{"compound": "GaBa2Se4", "space_group": "P2_1/c, no. 14", "lab value": "band gap 1.63 eV (UV/vis/NIR diffuse reflectance)", "method": "HSE06+D3", "calculated bandgap energy [eV]": 1.9}
{"compound": "CuFeSe2", "space_group": "P-42m", "system": "on the r2SCAN structure", "method": "GLLB-SC", "calculated smallest direct gap [eV]": 1.75}
{"compound": "In2La2BaS7", "space_group": "Pbam, no. 55", "method": "r²SCANh", "mean atomic volume [Å3/atom]": 25}
{"compound": "rock-salt AgBr", "lab value": "C44 7.2 GPa (300 K)", "method": "rVV10", "C33 [GPa]": 68.5, "C44 [GPa]": 7.0, "C66 [GPa]": 7.0}